Calculated properties

- TaS2, neutral Ta vacancy in a sheet, 36-atom cell: PBEsol work function 6.0 eV
- pyrite IrO2 (001) surface, t_film = 4.9 Å: PBE work function 5.5 eV
- AgSe, thin film exposing the (110) face, approximately 10 Å thick, with S on the outermost Se sites: PBEsol work function 6.0 eV
- β-MoSi2 (0001) surface, t_film = 6.6 Å: vdW-DF-C09 work function 4.2 eV [lab value: MoSi2 (I4/mmm): work function 4.73 eV]
- Pt2Mo-type VNi2 (Immm), (100) surface, 3.7 Å film: r²SCAN work function 4.5 eV
- PtCu, (11-20) film, about 10 Å thick ({110} on the underlying cubic axes), with Ag for the outermost Cu: r²SCAN work function 4.6 eV
- Al2Cu, thin film exposing the (110) face, approximately 12 Å thick, with Pt on the outermost Al sites: MS2 work function 4.8 eV
- monoclinic NbW3S4Se4 (Cm, monoclinic), 2D form, number of layers: 2: rev-vdW-DF2 work function 5.8 eV
- orthorhombic RuIrO4 (010) surface (Cmmm, orthorhombic), t_film = 9.5 Å: PBEsol work function 5.8 eV
- GeBiTe2 (R-3m), (11-20) surface, 8.3 Å film: BLYP work function 3.8 eV
- monoclinic InGaS3 (001) surface (C2/m, monoclinic), t_film = 14.0 Å: LDA work function 5.7 eV
- orthorhombic TiVSi4 (010) surface (Amm2, orthorhombic), t_film = 5.2 Å: PBEsol work function 4.3 eV
- NiAs-type CrSb (11-20) surface (P63/mmc, hexagonal), t_film = 8.0 Å: PBE work function 4.6 eV
- MgPb (Pmma), (001) surface, 21.4 Å film: PBEsol work function 3.9 eV
- hexagonal Cu3Sn (0001) surface (P63/mmc, hexagonal), t_film = 10.8 Å: PBE work function 4.5 eV
- cubic CeB6 (111) surface (Pm-3m, cubic), t_film = 7.1 Å: PBEsol work function 4.2 eV [lab value: work function 3.44 eV (single crystal, (111) face, 300 K, field-emission retarding potential)]
- Na2Au (I4/mcm), (100) surface, 11.1 Å film: PBE work function 2.5 eV
- NiAs-type CrTe (10-10) surface, t_film = 7.0 Å: revPBE work function 4.2 eV
- CoNiGeSi (P21), (001) surface, 9.1 Å film: PBE work function 4.3 eV
- orthorhombic PtNiAl2 (100) surface (Pmn21, orthorhombic), t_film = 8.2 Å: PBEsol work function 4.8 eV
- TiTaAlC (P-3m1), (10-10) surface, 13.3 Å film: PBE work function 3.9 eV
- HfVN2 (P-6m2), (11-20) surface, 8.8 Å film: r²SCAN work function 3.9 eV
- LiCd, thin film exposing the (111) face, approximately 8 Å thick, with Zn on the outermost Cd sites: PBE work function 2.7 eV
- RhSn (P213), (001) surface, 7.7 Å film: PBEsol work function 4.5 eV
- VN, thin film exposing the (11-20) face, ~8 Å thick: PBEsol (remark: doubtful) work function 4.1 eV
- orthorhombic HfZrN (100) surface (Pmn21, orthorhombic), t_film = 8.2 Å: r²SCAN work function 3.2 eV
- hexagonal YSi2 (11-20) surface (P6/mmm, hexagonal), t_film = 6.1 Å: PBE work function 4.0 eV [lab value: YSi2 (phase not stated): work function 3.26 eV]
- MnFeNi (P3m1), (11-20) surface, 6.1 Å film: r²SCAN (remark: doubtful) work function 4.5 eV
- arsenopyrite-type RuSbS (001) surface, t_film = 8.6 Å: PBEsol work function 4.7 eV
- monoclinic Hf2CN (010) surface (C2/m, monoclinic), t_film = 6.5 Å: rev-vdW-DF2 work function 3.6 eV
- orthorhombic PtNiSi2 (100) surface (Pmn21, orthorhombic), t_film = 7.0 Å: PBEsol work function 4.9 eV
- TiGeSi (C2/c), (010) surface, 8.3 Å film: r²SCAN work function 4.5 eV